| Compound | Symmetry | System | Method | Cell volume per atom [Å3/atom] | measured |
|---|---|---|---|---|---|
| Nb2GaC MAX phase | P63/mmc | - | revTPSS | 14.4 | - |
| TaWMo2P4 | Amm2 | +1% (001) biaxial strain | GGA-PBEsol | 14.7 | - |
| Zn3HgSTe3 | P3m1 | - | GGA-PBEsol | 27.3 | - |
| BaCaMg4P4 | P2/m | +3% (100) biaxial strain | MACE-MPA-0 (machine-learned potential) | 24.2 | - |
| In2Al2PAs3 | Pmm2 | - | MACE-MPA-0+D3(BJ) (machine-learned potential) | 24.7 | - |
| TiTaMo4 | P2/m | +1.5% biaxial strain in the (001) plane | GGA-PBE | 16.4 | - |
| WP2 | C2/m | - | GGA-PBEsol | 14.5 | volume 14.60 Å³/atom (diffraction) |
| Sn3Ge5 | P3m1 | - | r²SCAN | 27.4 | - |